BaSrCuO$_{2}$Te (space group P4mm, tetragonal), superlattice, 1/1 stacking / MACE-MPA-0 (machine-learned potential) / mean atomic volume 21.2 Å³ per atom
4H-zinc selenide / PBEsol / mean atomic volume 22.4 Å³ per atom; vs experiment: ZnSe (F-43m): volume 22.55 Å³/atom (diffraction)
Cd$_{2}$SeTe (space group P3m1, trigonal) / MS2 / mean atomic volume 31.6 Å³ per atom
GaAlBiSb (space group P3m1, trigonal), superlattice, 4/4 stacking / PBEsol / mean atomic volume 30.4 Å³ per atom
gallium phosphate (space group I$\bar{4}$, tetragonal) / SevenNet-0+D3(BJ) (machine-learned potential) / mean atomic volume 14.8 Å³ per atom; vs experiment: GaPO4 (P3121): volume 12.74 Å³/atom (293 K, diffraction)
In$_{2}$Ga$_{4}$AsPSb$_{4}$ (space group P3m1, trigonal), superlattice, 1/1 stacking / PBE+D3 / mean atomic volume 29.1 Å³ per atom
InGaAsP (space group Pmm2, orthorhombic), superlattice, 1/1 stacking / MACE-MPA-0 (machine-learned potential) / mean atomic volume 25.1 Å³ per atom
FeSeS (space group P2/m, monoclinic), superlattice, 1/1 stacking / PBE / mean atomic volume 15.5 Å³ per atom